Compound & Space group & System & Theory & Remark & Result & measured \\
\hline
InGaO$_{3}$ & #161 & +3.6% shear strain between [1-100] and [11-20] & DFT-PBEsol & doubtful & hole mass (harmonic mean over directions) 1.454 m_e & - \\
ScIn$_{2}$GaO$_{6}$ & #146 & -2% biaxial strain in the (0001) plane & DFT (LDA) & doubtful & hole mass (harmonic mean over directions) 1.713 m_e & - \\
HfSiO4 & P-6m2 & -4.5% biaxial strain in the (0001) plane, other dimensions held & r2SCAN+rVV10 & - & hole mass (harmonic mean over directions) 1.848 m_e; energy relative to the unstrained cell 82.44 meV/atom; mean in-plane stress, positive in tension -13.43 GPa & - \\
Cd4HgZnS6 & Cm & at 3 GPa & DFT (LDA) & - & hole mass (harmonic mean over directions) 0.214 m_e & - \\
Cu$_{4}$TiS$_{4}$ & #121 & - & DFT-PBEsol & - & hole mass (harmonic mean over directions) 1.273 m_e & - \\
ordered PbSe$_{0.5}$Te$_{0.5}$ & #166 & - & DFT-PBE & doubtful & hole mass (harmonic mean over directions) 0.140 m_e & - \\
ordered Sc$_{0.5}$In$_{0.5}$N & #8 & - & DFT-PBE & doubtful & hole mass (harmonic mean over directions) 0.506 m_e & - \\
rutile HfO$_{2}$ & #136 & +1.6% biaxial strain in the (001) plane & rSCAN & - & hole mass (harmonic mean over directions) 2.059 m_e & - \\
Li2CdSiO4 & C2221 & - & SCAN & doubtful & hole mass (harmonic mean over directions) 2.598 m_e & - \\
ordered Sn$_{0.5}$Si$_{0.5}$C & #156 & - & revPBE & - & hole mass (harmonic mean over directions) 0.501 m_e & - \\
ordered Hg$_{0.2}$Zn$_{0.8}$S & #160 & +3.6% shear strain between [0001] and [11-20] & DFT-PBEsol & - & hole mass (harmonic mean over directions) 0.439 m_e; energy relative to the unstrained cell 2.098 meV/atom; shear stress 0.918 GPa & - \\
GaS & #160 & +3.6% uniaxial strain along [0001], other dimensions held & DFT-PBE & - & hole mass (harmonic mean over directions) 0.498 m_e & - \\
Zr3GeO8 & Amm2 & - & SCAN & doubtful & hole mass (harmonic mean over directions) 1.783 m_e & - \\
Na$_{3}$PaF$_{8}$ & #139 & -1.2% uniaxial strain along [001] & r2SCAN+rVV10 & doubtful & hole mass (harmonic mean over directions) 2.889 m_e & - \\
LaYSc$_{2}$O$_{6}$ & #123 & - & DFT-PBE & - & hole mass (harmonic mean over directions) 0.714 m_e & - \\
ordered MoSe$_{0.25}$Te$_{1.75}$ & #156 & +1.5% biaxial strain in the (0001) plane, other dimensions held & DFT (r2SCAN) & - & hole mass (harmonic mean over directions) 1.232 m_e & - \\
SnGe3O8 & Immm & -2.4% uniaxial strain along [010] & DFT-PBEsol & - & hole mass (harmonic mean over directions) 1.301 m_e; energy relative to the unstrained cell 7.468 meV/atom; uniaxial stress, positive in tension -9.576 GPa & - \\
cuprite Cu$_{2}$O & - & +2.4% biaxial strain in the (001) plane, other dimensions held & MS2 & - & hole mass (harmonic mean over directions) 0.460 m_e; energy relative to the unstrained cell 9.394 meV/atom; mean in-plane stress, positive in tension 5.446 GPa & unstrained Cu2O (cuprite, Pn-3m): hole mass 0.575 m_e (time-resolved cyclotron resonance) \\
ordered Mg$_{0.25}$Zn$_{0.75}$O & #6 & at 2 GPa & DFT-PBE & - & hole mass (harmonic mean over directions) 0.652 m_e & - \\
InGaAlP$_{3}$ & #156 & - & DFT-PBEsol & - & hole mass (harmonic mean over directions) 0.248 m_e; shear modulus (Hill average) 41.73 GPa; Young's modulus (Hill average) 106.2 GPa; elastic constant C11 140.4 GPa; elastic constant C12 49.17 GPa & - \\
K$_{3}$Ta$_{2}$NbO$_{9}$ & #123 & +4.5% shear strain between [100] and [001] & DFT (r2SCAN) & doubtful & hole mass (harmonic mean over directions) 1.524 m_e & - \\
Mg$_{2}$Zn$_{5}$O$_{7}$ & #160 & - & DFT (r2SCAN) & - & hole mass (harmonic mean over directions) 0.813 m_e & - \\
SrSnO3 & P4/mbm & - & DFT-PBEsol & - & hole mass (harmonic mean over directions) 0.997 m_e & - \\
Cs2PbSnCl6 & P4/mmm & +3.6% shear strain between [110] and [001] & DFT-PBEsol & - & hole mass (harmonic mean over directions) 0.116 m_e; energy relative to the unstrained cell 0.702 meV/atom; shear stress 0.180 GPa & - \\
HgZnS2 & P63mc & +0.75% uniaxial strain along [1-100] & DFT-PBE & - & hole mass (harmonic mean over directions) 0.156 m_e; energy relative to the unstrained cell 0.209 meV/atom; uniaxial stress, positive in tension 0.428 GPa & - \\
InGa2Al3P6 & P31m & - & DFT-PBE & - & hole mass (harmonic mean over directions) 0.295 m_e; shear modulus (Hill average) 45.16 GPa; Young's modulus (Hill average) 113.2 GPa; elastic constant C11 143.0 GPa; elastic constant C12 50.99 GPa & - \\
ordered Sn$_{0.75}$Ge$_{0.25}$O$_{2}$ & #71 & +1.5% biaxial strain in the (100) plane & DFT (r2SCAN) & - & hole mass (harmonic mean over directions) 1.440 m_e; energy relative to the unstrained cell 4.835 meV/atom; mean in-plane stress, positive in tension 4.770 GPa & - \\
hexagonal BN & - & +2% biaxial strain in the (0001) plane & non-SCC DFTB+LJ (tight binding) & doubtful & hole mass (harmonic mean over directions) 1.033 m_e & - \\
HfZr2SiO8 & P-4m2 & - & DFT-PBE & - & hole mass (harmonic mean over directions) 1.502 m_e & - \\
ZrSn$_{3}$S$_{8}$ & #166 & - & PW91 & - & hole mass (harmonic mean over directions) 1.022 m_e & - \\
ordered Mg$_{0.5}$Hg$_{0.5}$Se$_{0.5}$Te$_{0.5}$ & #156 & - & DFT-PBE & doubtful: the gap is so narrow that the bands may be inverted & hole mass (harmonic mean over directions) 0.093 m_e & - \\
ordered W$_{0.5}$Mo$_{0.5}$O$_{3}$ & #38 & +3% uniaxial strain along [010] & DFT (r2SCAN) & doubtful & hole mass (harmonic mean over directions) 1.639 m_e & - \\